Simulation summary

Compound & Symmetry & System & Theory & Remark & E_vac − E_F [eV] & measured \\
\hline
AlCu & P4/mmm & (101) surface, 10.7 Å film & r2SCAN & - & 4.53 & - \\
Ni3Fe & - & slab cut parallel to the (111) plane, about 8 Å thick, with Co for the outermost Ni & PBEsol & - & 5.17 & - \\
ZrGe & Pnma & (100) surface, 14.2 Å film & PBE & - & 2.78 & - \\
Sc2Pt3Si2 & - & slab cut parallel to the (010) plane, about 13 Å thick, with La for the outermost Sc & PBEsol & - & 2.39 & - \\
orthorhombic PdNiSi2(100) slab & Pmn21 & 5.1 Å film & revPBE & - & 4.27 & - \\
rhombohedral WMoN(11-20) slab & R3m & 4.3 Å film & r2SCAN & - & 4.10 & - \\
graphite (C) & P63/mmc & sheet, 4 layers & rev-vdW-DF2 & doubtful & 4.49 & C (graphene monolayer, P63/mmc): work function 4.65 eV (monolayer, ultraviolet photoemission spectroscopy) \\
tetragonal Cu2As(100) slab & P4/nmm & 3.7 Å film & r2SCAN+rVV10 & - & 5.09 & - \\